Calculated properties

We ran HSE on CaZnSSe [P63mc] and found that its calculated direct gap E_g,dir is 2.588 eV and its harmonic mean of the directional hole effective masses is 0.506 m_0.
We ran SOGGA on Au2 Rh6 Ti1 [Immm, no. 71] and found that its density of states N(E) averaged over approximately E_F ± 0.2 eV is 1.115 states/eV per atom.
When calcium metavanadate [C2/m, no. 12] (-2.4% biaxial strain in the (001) plane) is calculated with r²SCAN, the longest V bond length in the first coordination shell is 2.017 Å and the ε_⊥ (normal to the (001) plane) is 2.202 %.
We ran r²SCAN on Au4 Ta7 V1 [I4mm, no. 107] and found that its average volume per atom is 17 Å³/atom.
We ran GGA-PBEsol on Cs2 H2 S1 Se1 [P-1, no. 2] (at 1.5 GPa) and found that its electron band mass is 0.43 m_0.
We ran r²SCAN on LuFe2CoC [P4/mmm] (on the lattice of ScFe2CoC) (remark: doubtful: a control may not isolate what it is meant to, or may not be quite as described) and found that its C44 is -89.54 GPa and its highest spin moment of any atom is 2.121 Bohr magnetons.
We ran HSE on Ga4 Hf1 Nb2 [Immm, no. 71] and found that its density of states N(E) averaged over approximately E_F ± 0.2 eV is 0.199 states/eV per atom.
When B1 Ga2 N1 P2 [Cm, no. 8] is calculated with MS0, the harmonic mean of the directional hole effective masses is 0.304 m_0.
We ran Stillinger-Weber (force field) on Hg2 Se1 Te2 Zn1 [P3m1, no. 156] and found that its frequency of the lowest Γ-point optical mode (negative values denote imaginary frequencies) is 34.17 1/cm.
When Co3 Ru1 Si8 [Cmmm, no. 65] is calculated with GGA-PBEsol, the enthalpy of formation is -0.5 eV/atom.
When tetragonal rutile tin dioxide (+1.5% biaxial strain in the (100) plane) is calculated with rigid-ion Morse (force field), the strain energy is 5.314 meV atom⁻¹ and the mean in-plane normal stress in the tension-positive convention is 4.679 GPa.
When Be3N2 [P63/mmc] (-1.5% biaxial strain in the (0001) plane) is calculated with GGA-PBEsol, the calculated direct gap E_g,dir is 4.605 eV. Experiment gives Be3N2 (Ia-3) a band gap of 3.8 eV (film, ellipsometry).